DFT results

We ran r2SCAN meta-GGA on the (10$\bar{1}$1) surface plane of hexagonal scandium iron silicide ScFe$_{3}$Si$_{2}$ (space group P6/mmm) and found that its electron work function is 4.39 eV. We ran r2SCAN meta-GGA on the (001) surface plane of tetragonal lithium bismuth palladium oxide LiBiPd$_{2}$O$_{4}$ (space group P4/nmm) and found that its valence band maximum below the vacuum level is 3.38 eV. In the lab, VScO4 (I41/amd) shows an optical gap of 3.49 eV (77 K, lowest band of the luminescence excitation spectrum). We ran r²SCAN+U on zircon-type VScO$_{4}$ (space group I4$_{1}$/amd) and found that its computed direct band gap is 3.05 eV. When orthorhombic Ho$_{2}$SeS$_{2}$ (space group Fddd) is calculated with HSE06 hybrid DFT (remark: 4f levels left out), the computed direct band gap is 2.31 eV. We ran optB86b-vdW on CaCu5-type Cu$_{5}$Sr and found that its net magnetization is 0.00 μB per atom. We ran r²SCAN+rVV10 on the (20$\bar{1}$) surface plane of monoclinic Cs$_{4}$Sb$_{2}$O$_{5}$ (space group Cm) and found that its specific surface energy is 0.31 J m⁻². We ran HSE06 hybrid DFT on tetragonal potassium tin telluride K$_{2}$SnTe$_{5}$ (space group I4/mcm) (temperature: 300) and found that its lattice thermal conductivity along the c axis at 300 K (BTE, HSE06) is 0.88 W m-1 K-1. When A15 Cr$_{3}$Si is calculated with r2SCAN meta-GGA, the solar absorptance of a flat surface is 38 %, the luminous transmittance in daylight (10 nm film) is 12 %, the plasmonic FOM (−Re ε/Im ε) at 633 nm is 0.00 and the R at 633 nm is 62 %.